Formula  Space group  Case  Functional  Remark  Result  experimental value
Hg5ZnS2Te4  P3m1  on the lattice of Cd5ZnS2Te4  PBEsol  -  calculated band gap 0.0 eV  -
Ti2FeIr2PdZn2  P-4m2  -  TM  doubtful: the cell isn't fully relaxed  ΔE_f -0.6 eV/atom  -
SnInScTe4  -  nanosheet  r²SCAN  -  mean NN distance 2.974 angstrom; thickness excluding van der Waals radii 10.64 angstrom; length of lattice vector a 4.292 angstrom; avg. NN distance at the Sc site (6 neighbors) 2.985 angstrom  -
CaLaFe4Si4  P4/mmm  -  r²SCAN  -  mean atomic volume 16 Å³ per atom  -
Mg4La4CdHg3In4  P-43m  on the lattice of Mg4La4Zn3CdIn4  r²SCAN  doubtful: differences from other cells or methods may come from unequal k-meshes, smearings or other settings  shear modulus (VRH average) 16.45 GPa; isotropic Young's modulus in the Voigt–Reuss–Hill (VRH) scheme 45.52 GPa; C11 81.60 GPa; C12 57.06 GPa; C44 20.02 GPa  -
LaCrO4  C2/c  -  MACE-MPA-0 (machine-learned potential)  -  mean atomic volume 14 Å³ per atom  -
FeMnAl2  P4/mmm  -  SevenNet-0 (machine-learned potential)  -  shear modulus (VRH average) 67.78 GPa; isotropic Young's modulus in the Voigt–Reuss–Hill (VRH) scheme 176.6 GPa; C11 198.8 GPa; C12 119.3 GPa; C13 131.9 GPa; C33 176.2 GPa  -
SrAgTeI  P4/nmm  -  PBEsol+D3(BJ)  -  ΔE_f -1.1 eV/atom  -
Ba2SiO4  P2_1/m  -2.4% biaxial strain in the (100) plane  PBEsol  -  mean atomic volume 17 Å³ per atom  unstrained Ba2SiO4 (Pnma): volume = 15.84 Å³/atom (diffraction)
UPd2Sn3  P6/mmm  -  r²SCAN  not the ground state  mean atomic volume 22 Å³ per atom  -
Al5GaPAs2Sb3  Cm  -  PBEsol  -  ΔE_f -0.2 eV/atom  -
Sc2AlSb  Cmcm  -  MACE-MPA-0 (machine-learned potential)  -  incompressibility 60 GPa  -